formula  space group  system  theory  result  experiment
Cd4Hg2SSe5  P1  -  r²SCAN  volume 28 Å³/atom  -
Pb₆S₅Se (101̄0)  P3̄m1  slab thickness = 3.7 Å  LAK  ionization energy 4.7 eV  -
CoFe (001)  Imma  slab thickness = 8.1 Å  PBE  mean distance to the nearest neighbour 2.417 Å; distance between the film's outermost nuclei 6.103 Å; shortest distance between two atoms 2.375 Å  -
Hf₄CN₃  Cmmm  -  r²SCAN  density of states within about 0.4 eV of the Fermi level 0.244 states/eV per atom  -
t-tellurium  -  -  PBE  volume 35 Å³/atom  volume = 33.77 Å³/atom (diffraction)
MoSeTe  P6₃mc  -  rev-vdW-DF2  theoretical band gap 0.6 eV  -
Bi₄S₃Te₃  -  I_S (3-fold site) in a sheet, 1-in-6 replacement  PBE  substitution energy 0.0 eV  -
PtPdSi₂ (010)  P2₁/m  slab thickness = 3.6 Å  PBE  surface energy 1.1 J/m2  -